Simulation summary

| crystal | symmetry | method | result | expt. |
|---|---|---|---|---|
| LaFe2PaO8 | I-4m2 | r²SCAN+U | mean electron mass 2.70 m_e | - |
| CaZnOSe | Cmc21 | r2SCAN meta-GGA | mean Bader basin volume (Ca) 13.3 Å³; mean Bader basin volume (Zn) 12.7 Å³; mean Bader basin volume (O) 15.9 Å³; mean Bader basin volume (Se) 34.1 Å³ | - |
| MgZr3Mn2 | P4/mmm | r2SCAN meta-GGA | site moments (Mn) 3.77 μB | - |
| C7H12Cl3CuNO | P-1 | r²SCAN+rVV10 | quadrupole coupling size (Cu) 67.7 MHz; highest NQR line (Cu) 35.6 MHz; field gradient Vzz (O) -13.8 ×10²¹ V/m²; field gradient's asymmetry (O) 0.58; quadrupole coupling size (O) 8.54 MHz; highest NQR line (O) 2.42 MHz | - |
| Zr10RhSb5 | I422 | r2SCAN meta-GGA | electrons per atom (filled shells, Zr 4d) 3.2; band centre from the Fermi level (filled shells, Zr 4d) -1.77 eV; electrons per atom (filled shells, Rh 4d) 8.2; band centre from the Fermi level (filled shells, Rh 4d) -2.79 eV; electrons per atom (filled shells, Sb 5s) 1.4; band centre from the Fermi level (filled shells, Sb 5s) -10.31 eV | - |
| BiSbBr6 | C2 | r²SCAN+rVV10 | electron mass (along b) 0.50 m_e; electron mass (at 7° from a) 0.53 m_e; electron mass (at 7° from the normal to the ab plane) 3.1 m_e | - |
| Pd3Au2In2 | R-3m | r2SCAN meta-GGA | volume 17.5 Å³/atom | - |
| C6H4O4N2·2H2O | P-1 | r²SCAN+rVV10 | mean Bader basin volume (C) 7.0 Å³; mean Bader basin volume (H) 2.5 Å³; mean Bader basin volume (O) 16.2 Å³; mean Bader basin volume (N) 13.7 Å³ | - |
| Cu4ZrSe4 | I-42m | r2SCAN meta-GGA | mean Bader basin volume (Cu) 15.4 Å³; mean Bader basin volume (Zr) 13.9 Å³; mean Bader basin volume (Se) 28.0 Å³ | - |
| Pt6CuZn3 | P21/m | r2SCAN meta-GGA | states at the Fermi level 0.54 per eV per atom | - |
| Hf4Rh2In5 | P2/m | r2SCAN meta-GGA | mean Bader basin volume (Hf) 15.7 Å³; mean Bader basin volume (Rh) 20.9 Å³; mean Bader basin volume (In) 24.8 Å³ | - |
| neodymium gallium borate | R32 | r2SCAN meta-GGA | bulk modulus 192 GPa | - |
| PrRu2Si2 | I4/mmm | r2SCAN meta-GGA | plasma frequency 4.69 eV; rms Fermi velocity 6.04 ×10⁵ m/s; resistivity times mean free path 14.4 ×10⁻¹⁶ Ω m²; lowest plasma frequency 3.92 eV; highest plasma frequency 5.94 eV; resistivity times mean free path along best axis 9.74 ×10⁻¹⁶ Ω m² | - |
| Ca2TiPt4Ge3 | P-4m2 | r2SCAN meta-GGA | shear modulus 39.7 GPa; Young's modulus 108 GPa; Poisson ratio 0.36; density 10.1 g/cm³; hydrostatic bulk modulus 125 GPa; universal anisotropy index 0.21 | - |
| Sc6Zn2CN | Fm-3m | r2SCAN meta-GGA | net moment 0.10 μB/atom | - |
| rock-salt LiBr | Fm-3m | GW (G0W0 from r²SCAN) | computed least direct gap 7.76 eV; quasiparticle weight at valence top 0.82; quasiparticle weight at conduction bottom 0.85; computed band gap with spin-orbit coupling 7.59 eV; computed least direct gap with spin-orbit coupling 7.59 eV | band gap = 7.95 eV (NaCl structure), band gap = 7.6 eV |